First-principles data

We ran HSE06 on ordered KSbS0.5Se1.5 (P1) (at 4 gigapascals) and found that its calculated lowest direct band-gap energy E_dir is 1.686 eV and its hole conductivity effective mass (directional harmonic mean) is 0.487 m_e.
We ran HSE06 on Ba2CdAs2 (Ibam) (shear strain of +3% between the [001] and [010] directions) and found that its calculated lowest direct band-gap energy E_dir is 1.510 eV, its strain-induced change in total energy is 1.472 meV/atom and its shear stress is 0.476 GPa.
When MgGeZnSe3 (P3m1) (at 1 gigapascals) is calculated with r2SCANh, the calculated lowest direct band-gap energy E_dir is 1.792 eV.
When ordered Ba0.5Sr0.5AuSF (P4mm) is calculated with HSE06, the calculated lowest direct band-gap energy E_dir is 1.454 eV.
We ran HSE06+D3 on IBr3 (P-1) and found that its calculated lowest direct band-gap energy E_dir is 2.343 eV and its hole conductivity effective mass (directional harmonic mean) is 2.019 m_e.
We ran r²SCAN on TeSe3O (P1) ([010] axis strained by +4.5%, remaining dimensions unchanged) (remark: doubtful: the cells may differ in a second way, such as a distortion that only some of them made, so their differences needn't come from the stated change) and found that its calculated lowest direct band-gap energy E_dir is 1.681 eV.
When α-tin(II) selenide (Pnma) is calculated with HSE06, the calculated lowest direct band-gap energy E_dir is 1.412 eV and the median of the optical transition energies is 3.449 eV. As measured, it has a smallest direct gap of 1.05 eV (orthorhombic layered Pmcn, 300 K, polarised white-light reflection/transmission).
We ran HSE06 on Bi6O8Se (R-3) (same cell size and shape as Bi6O8S) and found that its calculated lowest direct band-gap energy E_dir is 2.890 eV and its median of the optical transition energies is 5.814 eV.
When ordered Sn0.5Ge0.5O2 (Cmmm) ((100) plane strained biaxially by +2.4%, remaining dimensions unchanged) is calculated with GW (G0W0@HSE06), the calculated lowest direct band-gap energy E_dir is 3.035 eV.
We ran HSEsol on pre-perovskite lead titanium oxide and found that its calculated lowest direct band-gap energy E_dir is 3.445 eV.
We ran revPBE0 on ordered Hg0.375Zn0.625S0.75Te0.25 (P3m1) ([0001] axis strained by +1%, remaining dimensions unchanged) and found that its calculated lowest direct band-gap energy E_dir is 1.228 eV, its strain-induced change in total energy is 0.855 meV/atom and its σ (uniaxial, tension positive) is 1.114 GPa.
When MgHg3S2Se2 (R3m) (+2% biaxial strain in the (0001) plane) is calculated with PBE0-1/3, the calculated lowest direct band-gap energy E_dir is 1.615 eV.
We ran PBEsol+D3(BJ) on CsKSnF6 (P312) (same cell size and shape as CsTlSnF6) (remark: doubtful: it relaxed to a cell whose proportions differ from the given one's by over 8%) and found that its calculated lowest direct band-gap energy E_dir is 5.104 eV.
We ran r2SCANh on α-magnesium pyrovanadate (-1% [010] uniaxial strain) and found that its calculated lowest direct band-gap energy E_dir is 4.548 eV, its strain-induced change in total energy is 0.539 meV/atom and its σ (uniaxial, tension positive) is -1.497 GPa.
We ran HSE06 on CoOF (P41212) (spins 90° spiral) and found that its calculated lowest direct band-gap energy E_dir is 1.894 eV, its largest atomic spin magnetic moment is 1.759 μB and its energy relative to the state initialized with parallel spins is -15.98 meV per Co atom.
We ran r²SCAN on PbSnSeTe (Pmm2) (+2.4% biaxial strain in the (001) plane) (remark: doubtful: the gap is so narrow that the bands may be crossed or inverted) and found that its calculated lowest direct band-gap energy E_dir is 0.086 eV.